DFT results

r2SCAN+D3(BJ)-ATM gives Pt₂AuZn₃ (P4/mmm) (at 4.5 GPa) a density of states within about 0.2 eV of the Fermi level of 0.245 states/eV per atom. HSE06 hybrid DFT gives BaMn₂Sb₂ (I4/mmm) (+3% uniaxial strain along [100]) (remark: not the ground state) a density of states within about 0.2 eV of the Fermi level of 0.140 states/eV per atom, a spin polarisation near the Fermi level of -28.04 % and a largest spin moment on one atom of 4.643 μB. Measurements on BaMn2Sb2 (I4/mmm) find an ordered moment of 3.83 μB (for Mn, at 6 K, by neutron diffraction, on a single crystal). r2SCAN+SOC gives AgTe2S (Cm) a density of states within about 0.2 eV of the Fermi level of 0.357 states/eV per atom and a mean Fermi velocity of 4.630 10⁵ m/s. HISS gives La₃Ni₂Au (P4/mmm) a density of states within about 0.2 eV of the Fermi level of 0.684 states/eV per atom, a shear modulus (Hill average) of 16.27 GPa, a Young's modulus (Hill average) of 45.17 GPa, an elastic constant C11 of 110.1 GPa, an elastic constant C12 of 41.60 GPa and an elastic constant C13 of 47.86 GPa. HSE06 hybrid DFT predicts that HfIrCu (Cmcm) has a density of states within about 0.2 eV of the Fermi level of 0.457 states/eV per atom, a shear modulus (Hill average) of 67.01 GPa, a Young's modulus (Hill average) of 179.7 GPa, a Poisson's ratio (Hill average) of 0.341, a longitudinal speed of sound in a polycrystal of 4.324 km/s and a transverse speed of sound in a polycrystal of 2.124 km/s. DFT-LDA gives Ti₂PtNiAl₂ (P6̄m2) a density of states within about 0.2 eV of the Fermi level of 0.715 states/eV per atom. r2SCAN meta-GGA predicts that AuGeSiP₃ (Cm) has a density of states within about 0.2 eV of the Fermi level of 0.094 states/eV per atom. GAM gives TaWMoAs₃ (R3) (remark: doubtful: it relaxed to a cell whose proportions differ from the given one's by over 8%) a density of states within about 0.2 eV of the Fermi level of 0.593 states/eV per atom. r2SCAN meta-GGA predicts that Pd5Sn (C2) (on the lattice of Ag5Sn) has a density of states within about 0.2 eV of the Fermi level of 0.713 states/eV per atom. rev-vdW-DF2 gives HfPt₈ (I4/mmm) a density of states within about 0.2 eV of the Fermi level of 0.927 states/eV per atom. r2SCAN meta-GGA predicts that Au (+3% uniaxial strain along [001], other dimensions held) has a density of states within about 0.2 eV of the Fermi level of 0.275 states/eV per atom, a mean Fermi velocity of 14.16 10⁵ m/s, a Drude plasma energy (mean over directions) of 9.020 eV, a Drude plasma energy (in the basal plane) of 9.011 eV, a Drude plasma energy (along c) of 9.036 eV and a resistivity times mean free path, ρλ (mean over directions) of 8.664 10⁻¹⁶ Ω m². Experiment gives unstrained Au (Fm-3m) a plasma energy of 8.83 eV (optical constants), a plasma energy of 8.7 eV and a plasma energy of 8.45 eV (Drude fit to optical data). r2SCAN meta-GGA gives LuRu₂Ga₂B (P4/mmm) a density of states within about 0.2 eV of the Fermi level of 0.282 states/eV per atom, a Drude plasma energy (mean over directions) of 3.540 eV, a Drude plasma energy (in the basal plane) of 3.517 eV, a Drude plasma energy (along c) of 3.587 eV, a resistivity times mean free path, ρλ (mean over directions) of 21.79 10⁻¹⁶ Ω m² and a resistivity times mean free path, ρλ (in the basal plane) of 20.43 10⁻¹⁶ Ω m².